Computed values

Compound & Symmetry & Method & Average volume per atom [Å³/atom] & experimental value \\
\hline
As2Se3 & R-3m & rev-vdW-DF2 & 23 & As2Se3 (P21/c): volume = 25.62 Å³/atom (diffraction) \\
CsAu(IO3)4 & P1 & DFT-PBEsol & 17 & CsAu(IO3)4 (C2): volume = 17.16 Å³/atom (293 K, diffraction) \\
NaTaN2 & R-3m & r2SCAN+rVV10 & 12 & - \\
RhGa3 & P42/mnm & DFT (r2SCAN) & 17 & RhGa3 (Cmc21): volume = 15.56 Å³/atom (diffraction) \\
Ac2CoInO6 & R-3 & r2SCAN+U & 13 & - \\
ScAgGe & P-62m & DFT (r2SCAN) & 18 & - \\
YZnSnH & P3m1 & DFT (r2SCAN) & 18 & - \\
Cs2BiH & Cmcm & DFT (r2SCAN) & 51 & - \\
tetragonal CaSi2 & - & r2SCAN+rVV10 & 20 & CaSi2 (P-3m1): volume = 22.25 Å³/atom (diffraction) \\
ZnIn2S4 & P63mc & HSE06+D3 & 22 & volume = 22.63 Å³/atom (diffraction) \\
Ca2NiCoN2 & Pmmm & DFT (r2SCAN) & 15 & - \\
Zr4PSBr4 & Pm & vdW-DF3-opt2 & 23 & - \\
TiMoC2 & P63/mmc & DFT (r2SCAN) & 10 & - \\
BaRhH8 & Fm-3m & DFT (r2SCAN) & 9 & - \\
TcIrSn4 & P4/mmm & DFT-PBE & 22 & - \\
Cs4BeSb2 & R-3m & r2SCAN+rVV10 & 49 & - \\
SbOBr & Pmn21 & r2SCAN+rVV10 & 20 & - \\
BaF2 & P-3m1 & r2SCAN+rVV10 & 19 & BaF2 (Fm-3m): volume = 19.86 Å³/atom (diffraction) \\
BaMg2Au4Si2 & P4/mmm & DFT-PBEsol & 19 & - \\
1T-IrTe2 & - & DFT-PBEsol & 24 & IrTe2 (C2): volume = 23.77 Å³/atom (100 K, diffraction) \\
LaBiSb2O8 & C2 & DFT (r2SCAN) & 14 & - \\
HgZnCl4 & I-4 & r2SCAN+D4 & 27 & - \\
LiNO3 & R-3c & DFT (r2SCAN) & 9 & - \\
ScIrSb & Pnma & DFT (r2SCAN) & 19 & - \\